Simulation summary

MgSbS2Br (C2/m)
functional: DFT (LDA)
volume per atom: 22.3 Å³ per atom

In4AlSb5 (I-4m2)
functional: GAM
volume per atom: 36.9 Å³ per atom

Ba2ScRuO6 (Fm-3m)
functional: DFT-HSE06
remark: not the ground state
volume per atom: 13.3 Å³ per atom

orthorhombic AlN₃Y₂ (Immm, #71)
functional: PET-OMat-S (machine-learned potential)
volume per atom: 12.9 Å³ per atom

rhombohedral Bi₃InSe₆ (R3m, #160)
functional: r²SCAN+D3(BJ)
volume per atom: 28.1 Å³ per atom

monoclinic HfS₆Zr₂ (C2/m, #12)
functional: MACE-MPA-0+D3(BJ) (machine-learned potential)
volume per atom: 21.9 Å³ per atom

cubic CsN₂P (Fd3̄m, #227)
functional: PET-OMat-S (machine-learned potential)
volume per atom: 14.2 Å³ per atom

monoclinic CdGeAs₂ (cadmium germanium diarsenide) (C2, #5)
functional: DFT-PBEsol
volume per atom: 25.1 Å³ per atom

trigonal Hf₂Se₆Sn (P3̄m1, #164), under biaxial strain of +0.5% in the (0001) plane
functional: PET-MAD-S 1.6+D3(BJ) (machine-learned potential)
volume per atom: 25.8 Å³ per atom

rhombohedral graphite (carbon), under biaxial strain of -1.2% in the (0001) plane
functional: vdW-DF3-opt2
volume per atom: 8.4 Å³ per atom
experiment: unstrained C (R-3m): volume 8.74 Å³/atom (diffraction)

Zn2CdC3N6 (C2/m)
functional: DFT-r2SCAN
volume per atom: 11.4 Å³ per atom

monoclinic Ge₃Si₂Sn₅ (Cm, #8)
functional: DFT (LDA)
volume per atom: 26.6 Å³ per atom

rhombohedral Hg₄MgS₄Se (R3m, #160)
functional: CHGNet 0.3.0 (machine-learned potential)
volume per atom: 27.0 Å³ per atom

B1 lanthanum monoarsenide
functional: DFT-PBEsol
volume per atom: 28.5 Å³ per atom
experiment: volume 29.09 Å³/atom (diffraction)

monoclinic AlAsGaInSb₂ (Cc, #9)
functional: DFT-HSE06
volume per atom: 28.6 Å³ per atom

monoclinic LiNb₃O₈ (lithium triniobate) (Cm, #8), under 4 GPa
functional: PET-OMAD-S (machine-learned potential)
volume per atom: 12.8 Å³ per atom
experiment: LiNb3O8 (P21/c) at ambient pressure: volume 11.39 Å³/atom (diffraction)